Simulation summary

We ran optB86b-vdW on cubic TiBr4 and found that its V/N is 34.2 A^3/atom. In experiments on it, the volume is 35.67 Å³/atom (diffraction).
When CrCl2 (space group Pnnm, No. 58) is calculated with r2SCAN+rVV10, the lattice constant a is 5.889 angstrom, the length of lattice vector b is 6.554 angstrom and the length of lattice vector c is 3.438 angstrom. In the lab, it shows a = 5.957, b = 6.621, c = 3.48 Å (diffraction, on the paper's own axes).
When CaTa4O11 (space group P6322) is calculated with PBE+D3, the lattice constant a is 6.241 angstrom and the length of lattice vector c is 12.319 angstrom. Experiment gives it a = 6.213, c = 12.265 Å (powder, Guinier X-ray diffraction).
When B2 RuGa (space group Pm-3m) is calculated with PET-OMATPES (a learned potential that was trained on r2SCAN), at its own relaxed structure and not DFT's, the formation energy is -0.33 eV per atom. Measurements on it find a formation enthalpy of -70.8 kJ/mol (powder, high-temperature direct synthesis calorimetry).